Calculated properties

Calculations on vanadium-site Zr (Zr_V) in tetragonal K2MnV2O7 [P-421m] (1 of 4 replaced) with LAK (remark: doubtful: it includes the strain energy of another functional's geometry) yield a ΔE_sub of -0.23 eV. With r2SCAN, we obtain for monoclinic LuInTa2O8 [P2] a crystal density of 8.790 g cm⁻³, an average nearest-neighbor distance of 1.964 Å, a unit-cell parameter a of 4.930 Å, a b of 5.765 Å, a unit-cell edge length c of 5.186 Å and a β angle of the conventional unit cell of 92.17 degrees. With PBE, we obtain for orthorhombic ordered CdS0.25Se0.25Te0.5 [Pmm2] a unit-cell parameter a of 4.491 Å, a b of 8.990 Å, a unit-cell edge length c of 6.320 Å, a crystal density of 5.309 g cm⁻³, an average nearest-neighbor distance of 2.689 Å and an average nearest-neighbor distance around Cd (CN = 4) of 2.750 Å. With AM05, we obtain for monoclinic gallium(III) sulfide(010) surface (6.6-Å-thick slab) an ionization potential of 5.83 eV. With PET-OMAD-S (machine-learned potential), we obtain for monoclinic ordered Sc0.6In0.4N [C2/m] a lowest zone-center optical phonon frequency (negative if imaginary) of 130.5 cm⁻¹. With r2SCAN, we obtain for the (110) surface of Li2RhGa [F-43m] (4.2 Å film) a density of electronic states g(E) within roughly 0.2 eV on either side of the Fermi level of 0.416 states/eV per atom. Measurements on NiP (Pbca) find a volume of 12.72 Å³/atom (diffraction). With PBEsol, we obtain for orthorhombic nickel monophosphide [Pbca] a V/N of 12.3 Å³/atom. Experimentally, MgZn2O3 (alloy, P63mc) has a band gap of 3.99 eV (film, optical transmission). Calculations on Zn-site Fe (Fe_Zn) in tetragonal MgZn2O3 [I-4m2] (-2.4% biaxial strain in the (001) plane, 1/18 doping) with PBE0 yield a theoretical maximum bandgap in the neighbourhood of the Fermi energy of 1.857 eV, a theoretical highest occupied to lowest unoccupied eigenvalue gap of 1.037 eV, a total spin magnetic moment of the cell of 4 Bohr magnetons and a largest atomic spin magnetic moment of 3.223 Bohr magnetons. Calculations on orthorhombic Ta3Hf3Sb2 [Pmm2] with SevenNet-l3i5 (machine-learned potential) yield an incompressibility of 150 GPa. With PBE, we obtain for cubic TiTaRe2 [Fm-3m] a density of electronic states g(E) within roughly 0.4 eV on either side of the Fermi level of 0.540 states/eV per atom. Calculations on rhombohedral zinc tin antimonide(11-20) surface [R3m] (4.4-Å-thick slab) with LDA yield a surface energy σ of 0.54 J/m². Experiment gives undoped ZnIn2S4 (spinel, Fd-3m) a band gap of 2.4 eV (80 K, photoluminescence and resonant Raman). With PBE+D3(BJ), we obtain for a neutral vacant S site (Va_S) in spinel zinc indium sulfide (cell size N_atoms = 28) a theoretical maximum bandgap in the neighbourhood of the Fermi energy of 0.702 eV and a theoretical highest occupied to lowest unoccupied eigenvalue gap of 0.702 eV. Calculations on monoclinic Pb2SnS3(010) surface [P21/m] (6.3-Å-thick slab) with TPSS yield a theoretical smallest direct gap of 0.880 eV. Calculations on neutral Al on the As site (Al_As) in monoclinic AlBNAs [Cm] (-1.5% biaxial strain in the (10-10) plane of the ordered structure, 36-atom supercell, referenced to the pure elements) with r2SCAN (remark: doubtful: it includes the strain energy of another functional's geometry) yield a ΔE_f of 2.84 eV. With GLLB-SC, we obtain for monoclinic Pb6S5Se [C2/m] a theoretical smallest direct gap of 0.828 eV. Calculations on a neutral H interstitial in β-tin Si [I41/amd] (32-atom cell, from the pure elements) with r2SCAN (remark: doubtful: it includes the strain energy of another functional's geometry) yield a ΔE_f of 0.85 eV.